DFT results

Crystal	Space group	Case	measured	Method	Remark	Result
SrNi2Cu3	P6/mmm	on the lattice of SrNi2Zn3	-	LAK	-	spin polarization around the Fermi energy -46.96 %; maximum local spin moment 0.254 μB
Ru3Rh	Pm-3m	-	-	r2SCAN meta-GGA	-	aggregate compressional wave velocity VP 6.967 km s⁻¹; polycrystalline transverse sound velocity 4.094 km s⁻¹; Debye temperature from elastic wave velocities 565.8 K
Sn3Si7	I-4m2	-1.5% biaxial strain in the (001) plane	-	GFN1-xTB (tight binding)	-	strain energy 3.687 meV per atom; average of the two in-plane principal stresses (tension taken as positive) -1.332 GPa
KAu2SbSe4	I-42m	-	-	r2SCAN meta-GGA	doubtful: it relaxed to a cell whose proportions differ from the given one's by over 8%	average DOS within approximately ±0.2 eV of the Fermi level 0.156 states/eV per atom
Ti2Ge	P-62m, hexagonal	-	-	rVV10	doubtful: it includes the strain energy of another functional's geometry	ΔHf -0.54 eV/atom
1T-HfS2	P-3m1	-4.5% uniaxial strain along [11-20], other dimensions held	-	HSE06+D3(BJ)	-	calculated lowest direct band-gap energy E_dir 2.363 eV
Ge2Si	I-4m2, tetragonal	+3% shear strain between [001] and [110]	-	AK13	-	calculated bandgap 1.10 eV
ordered RbGaSi0.5Ge0.5	P-6m2, hexagonal	+3% biaxial strain in the (0001) plane	-	MACE-MPA-0 (machine-learned potential)	-	lowest optical phonon frequency at Γ (imaginary shown as negative) 41.96 cm⁻¹
Sc3Cu4Si2	P-62m, hexagonal	-	-	DFT (PBEsol)	-	volume per atom 15.1 Å³ per atom
Ni6GaAs	P4/mmm, tetragonal	-	-	PET-OMat-S (machine-learned potential)	without LO-TO splitting	highest optical phonon frequency at Γ 281 cm⁻¹
gold	Fm-3m, cubic	+3% biaxial strain in the (111) plane, other dimensions held	-	SevenNet-0 (machine-learned potential)	-	strain energy 24.37 meV per atom; average of the two in-plane principal stresses (tension taken as positive) 6.538 GPa
Mn2N	P63/mmc	+3.6% biaxial strain in the (0001) plane	-	HSE06 hybrid DFT	-	calculated bandgap 0.00 eV
AgPbTeF	P4/nmm	-	-	r2SCAN meta-GGA	without LO-TO splitting	highest optical phonon frequency at Γ 230 cm⁻¹
ZrNb2Pd3Zn6	Imm2, orthorhombic	-	-	DFT (PBEsol)	-	ΔHf -0.29 eV/atom
BeMgSe2	I-42d, tetragonal	-	-	PET-OMAD-S (machine-learned potential)	-	bulk modulus 59 GPa
chalcostibite copper antimony disulfide	-	+2.4% uniaxial strain along [100]	unstrained CuSbS2 (Pnma): volume = 20.70 Å³/atom (diffraction)	r2SCAN meta-GGA	-	volume per atom 21.3 Å³ per atom
kesterite CZTSe	-	+2% biaxial strain in the (001) plane	unstrained Cu2ZnSnSe4 (I-42m): volume = 22.93 Å³/atom (diffraction)	r2SCAN+D3(BJ)-ATM	-	volume per atom 23.1 Å³ per atom
KIrTe2	P-3m1	-	-	PBEsol+SOC	-	hole conductivity effective mass (directional harmonic mean) 0.530 m_e
Ga4As2BiP	I-4	+0.8% biaxial strain in the (110) plane	-	DFT (PBEsol)	-	volume per atom 24.2 Å³ per atom
CuAu-ordered Ga0.5Al0.5N	-	-	-	WC	-	calculated bandgap 2.86 eV
ordered Mg0.5Cd0.25Hg0.25S0.5Se0.5	Pmm2, orthorhombic	+1.5% biaxial strain in the (010) plane	-	DD-r2SCANH+SOC	-	calculated bandgap 2.52 eV
PoTe3Cl4	Cm, monoclinic	-	-	DFT-LDA	doubtful: it relaxed to a cell whose proportions differ from the given one's by over 8%	volume per atom 27.4 Å³ per atom
Cs2RbNi3H9	R-3m	-	-	DFT (PBEsol)	-	ΔHf -0.13 eV/atom
ordered In0.5Al0.5BN2	Pmm2, orthorhombic	-	-	PET-OMat-S (machine-learned potential)	-	volume per atom 9.2 Å³ per atom